Formula & Symmetry & System & Theory & Remark & Work function [eV] & experiment \\
\hline
orthorhombic Pd1 Pt1 Si2(100) surface & Pmn2$_{1}$, no. 31 & 7.1 Å thick & AM05 & - & 4.8 & - \\
orthorhombic Se4 Sn1 Ti1 & Pmn2$_{1}$, no. 31 & 2D slab, 4 ML & optB88-vdW & - & 5.9 & - \\
WSiC2 & P3m1 & (11-20) surface, 6.2 Å film & PBEsol & - & 4.9 & - \\
hexagonal graphite (C) & - & 2D slab, 4 ML & vdW-DF-cx & doubtful & 4.6 & C (P63/mmc): work function 4.8 eV (film, 7 layers, Kelvin probe force microscopy in ultra-high vacuum) \\